## C₃Se₈ in P1̄, triclinic, at 2 GPa
mTASK results
calculated energy band gap: 1.5 eV

## CoMn₂NbO₆ (cobalt manganese niobium oxide) in P1, triclinic
PBEsol results
magnetic moment: 0.2 μB per atom

## Sb₂Se₂Te in R3̄m, rhombohedral, at 1 GPa
TPSSh results
calculated energy band gap: 0.6 eV

## Y-Ni-In compound YNiIn in C2/m, monoclinic
r²SCAN results
theoretical density: 7.015 g/cc
average nearest-neighbor distance: 2.628 Å
cell parameter a: 11.71 Å
unit cell dimension b: 4.296 Å
unit-cell parameter c: 5.026 Å
angle between the a and c axes of the conventional cell: 100.7 degrees

## CaK2Se2 in P-3m1, +1.6% biaxial strain in the (10-10) plane, other dimensions held
MS0 results
remark: doubtful
harmonic mean of the directional hole effective masses: 2.542 m0

## C₁₀HgMn₂O₁₀ in P1̄, triclinic
GW (G0W0@r²SCAN) results
calculated energy band gap: 4.6 eV

## Al₂Cu₄GaInS₈ in Amm2, orthorhombic
HSE06 results
energy at which optical absorption first reaches 10 per micrometre: 3.672 eV
reflectance (589 nm): 19.06 %
refractive index at a wavelength of 589 nm: 2.550
extinction coefficient at 589 nm: 0.029
refractive index at a wavelength of 193 nm: 2.689
extinction coefficient at 193 nm: 1.651

## V-Pd compound VPd₃ in P6₃/mmc, hexagonal, -0.75% biaxial strain in the (0001) plane
PBEsol results
perpendicular strain ε_⊥ along the (0001) normal: 0.570 %

## La₂Cu₂O₅ (lanthanum copper oxide) in Pbam, orthorhombic, -2.4% biaxial strain in the (001) plane
HSE12s+SOC results
DOS within ~0.4 eV of E_F: 0.187 states/eV per atom

## Hf6Sn2As in P-62m
r²SCAN results
mean atomic volume: 21 Å³ per atom

## zinc sulphide in P4₂/mnm, tetragonal
r²SCAN+D3(BJ) results
calculated energy band gap: 2.8 eV
expt.: ZnS (β (cubic)): band gap 3.6 eV (direct)

## Ge₆SiSn₅ in P3m1, trigonal, -1% biaxial strain in the (0001) plane
GFN1-xTB (tight binding) results
energy relative to the unstrained structure: 1.998 meV atom⁻¹
avg. in-plane stress (+ = tension): -1.109 GPa

## Y4SnGeSe2 in P2/m
PET-OMAD-S (machine-learned potential) results
remark: without LO-TO splitting
highest optical phonon frequency at Γ: 201 cm-1

## NbW4Mo2 in Cm
SevenNet-0 (machine-learned potential) results
E_form: -0.1 eV per atom

## Heusler Co₂GeMn, +1.6% biaxial strain in the (001) plane, other dimensions held
HSE06 results
calculated energy band gap: 0.0 eV
expt.: unstrained Co2GeMn (L21 Heusler, Fm-3m): band gap 0 eV (metallic, no gap)

## GeMnO₄ in C2/m, monoclinic
PBEsol results
remark: doubtful: it includes the strain energy of another functional's geometry
E_form: -1.6 eV per atom